When orthorhombic PtCa [Pnma, orthorhombic] is calculated with r²SCAN, the density is 8.56 g/cm³, the energy above competing phases is 35 meV/atom, the cohesive energy is 4.82 eV/atom and the states at Fermi level is 0.03 per eV per atom.
We ran DFT-LDA on monoclinic TiHf$_{8}$ScN$_{12}$(10$\bar{2}$) [C2/m, monoclinic] and found that its work function is 3.2 eV.
We ran r²SCAN on Hf5TiC6 [P4/mmm] and found that its density is 11.53 g/cm³, its energy above competing phases is 30 meV/atom, its cohesive energy is 7.89 eV/atom and its states at Fermi level is 0.11 per eV per atom.
When orthorhombic zirconium cobalt trihydride [Cmcm, orthorhombic] is calculated with r²SCAN, the formation energy is -0.4 eV/atom.
We ran the study of doping limits (r2SCAN, against HSE06's band edges) on monoclinic GaCsSe$_{2}$ [C2/c, monoclinic] and found that its p-type doping limit above the valence-band top is -0.14 eV.
When monoclinic ordered Hf$_{0.5}$Zr$_{0.5}$O$_{2}$ [P2$_{1}$, monoclinic] is calculated with r²SCAN, the magnetic moment is 0.0 μB/atom.
We ran r2SCAN+rVV10 on CsTaMoSe2S2 [Pmm2] and found that its Young's modulus is 68 GPa.
We ran r²SCAN on monoclinic ZrHf$_{3}$O [Cm, monoclinic] and found that its magnetic moment is 0.0 μB/atom.
When triclinic Ga$_{2}$Fe$_{3}$Mn$_{4}$ [P$\bar{1}$, triclinic] is calculated with r²SCAN, the density is 7.27 g/cm³, the energy above competing phases is 83 meV/atom, the cohesive energy is 3.68 eV/atom and the states at Fermi level is 0.51 per eV per atom.
We ran a hybrid's calculation of manganese's light (HSE06 ΔSCF on r2SCAN+U's structure, scaled to measurement) on tetragonal Ta$_{2}$Zn$_{2}$Ca$_{3}$SiO$_{12}$ [I4$_{1}$/acd, tetragonal] and found that its energy of Mn²⁺'s emission is 1.99 eV.
When rhombohedral BiSbS$_{3}$ [R3m, rhombohedral] is calculated with r2SCAN+rVV10, the magnetic moment is 0.0 μB/atom.
When the (112) surface of CuAl3PN5 [P-421m] is calculated with r²SCAN (remark: may be polar), the surface energy is 2.6 J/m2.
We ran GGA-PBEsol on tetragonal SrBa$_{4}$Ge$_{3}$(102) [I4/mcm, tetragonal] and found that its work function is 2.5 eV.
When Cs2Sc3O2N2 [P21/m] is calculated with r2SCAN+rVV10, the magnetic moment is 0.0 μB/atom.
When CsNO2 [P3121] is calculated with r²SCAN, the density is 3.70 g/cm³, the energy above competing phases is -3 meV/atom and the cohesive energy is 3.78 eV/atom. Experiment gives CsNO2 (cubic, Pm-3m) a density of 3.5 g/cm³.
When Sc8Pt24B [Pm-3m] is calculated with r²SCAN, the formation energy is -1.1 eV/atom.